| Crystal | Space group | System | measured | Theory | Remark | Atomic volume [Å³ per atom] |
|---|---|---|---|---|---|---|
| Hg2SSe | P-4m2 | - | - | DFT-PBEsol | - | 27.1 |
| O4SiSn | F-43m | at p = 5 GPa | - | DFT (r2SCAN) | - | 21.3 |
| dichromium pentafluoride | C2/c | - | volume 12.87 Å³/atom (diffraction) | DFT (LDA) | - | 11.7 |
| hexagonal trisodium antimonide | - | - | volume 29.48 Å³/atom (diffraction) | PBEsol+D4 | - | 28.4 |
| Nb | Fm-3m | - | Nb (Im-3m): volume 18.07 Å³/atom (diffraction) | DFT-PBEsol | - | 18.3 |
| platinum palladium germanide Pt3PdGe4 | Pm | -1% uniaxial strain parallel to [010] | - | DFT (r2SCAN) | - | 16.3 |
| zinc germanium dinitride | P-6m2 | - | ZnGeN2 (Pna21): volume 11.40 Å³/atom (diffraction) | DFT (LDA) | doubtful: it relaxed to a cell whose proportions differ from the given one's by over 8% | 11.8 |
| strontium tin oxide | R-3 | -1% uniaxial strain parallel to [0001] | unstrained SrSnO3 (Pnma): volume 13.07 Å³/atom (diffraction) | PBE+D3 | - | 15.2 |